DFT results

According to DFT-HSE06, TaTi3V6Cu2 (R3m) has a volume per atom of 14.3 Å³ per atom.
At the DFT-PBEsol level, Sr2MnTeO6 (I4/m) (remark: not the ground state) shows a volume per atom of 12.8 Å³ per atom.
At the DFT-PBEsol level, Pb2SeTe (R3m) shows a volume per atom of 31.4 Å³ per atom.
According to PET-OMAD-S (machine-learned potential), Sc2PdCu (P4/mmm) has a volume per atom of 17.0 Å³ per atom.
According to DFT-PBEsol, Zr2CrTi2Mn (Cmcm) has a volume per atom of 16.1 Å³ per atom.
In the lab, SeO2 (P42/mbc) shows a volume of 14.75 Å³/atom (286 K, diffraction). At the rev-vdW-DF2 level, selenium dioxide (Pmc2_1) (remark: doubtful: it relaxed to a cell whose proportions differ from the given one's by over 8%) shows a volume per atom of 14.2 Å³ per atom.
According to MACE-MPA-0 (machine-learned potential), Sc2Rh4ZnAgB (I4mm) has a volume per atom of 14.9 Å³ per atom.
At the DFT-r2SCAN level, V4Ga3Si5 (P1) shows a volume per atom of 15.4 Å³ per atom.
At the SevenNet-0 (machine-learned potential) level, Ca2MgRh2 (P4/mbm) shows a volume per atom of 22.0 Å³ per atom.
According to DFT-PBEsol, Ni5Cu3Au (Imm2) has a volume per atom of 11.4 Å³ per atom.
According to DFT-PBEsol, TiAl3Cu12 (Fmm2) has a volume per atom of 12.0 Å³ per atom.
At the DFT-r2SCAN level, ZrTi2Ni9 (R-3m) shows a volume per atom of 11.9 Å³ per atom.
At the DFT-r2SCAN level, BaPb4S5 (Immm) shows a volume per atom of 27.9 Å³ per atom.
According to DFT-PBEsol, Sr4CaCdPNBi2 (P4mm) has a volume per atom of 29.5 Å³ per atom.
When Rb2PdH4 (P42/mnm) is measured, the volume is 20.60 Å³/atom (diffraction). At the DFT-PBEsol level, Rb2PdH4 (I4/mmm) shows a volume per atom of 20.7 Å³ per atom.
According to r2SCAN+rVV10, Ti2VC (P63/mmc) has a volume per atom of 13.2 Å³ per atom.
At the DFT-PBEsol level, BaMgGa (P4/nmm) shows a volume per atom of 29.4 Å³ per atom.
According to DFT-r2SCAN, Ni3GeSi (P-6m2) has a volume per atom of 12.2 Å³ per atom.
At the DFT (LDA) level, LaYBi2 (R-3m) shows a volume per atom of 31.9 Å³ per atom.
At the PET-MAD-S 1.6 (machine-learned potential) level, RhPt (R-3m) shows a volume per atom of 14.6 Å³ per atom.
At the DFT-r2SCAN level, GeSiO4 (P21/c) shows a volume per atom of 8.5 Å³ per atom.
According to DFT-HSE06, KCoCl3 (P63/mmc) has a volume per atom of 25.4 Å³ per atom.
At the PET-OMat-S (machine-learned potential) level, MnCo3Al4 (P4/mmm) shows a volume per atom of 11.9 Å³ per atom.
At the PET-OMat-S (machine-learned potential) level, FePd2Mn3Ni9 (Imm2) shows a volume per atom of 12.0 Å³ per atom.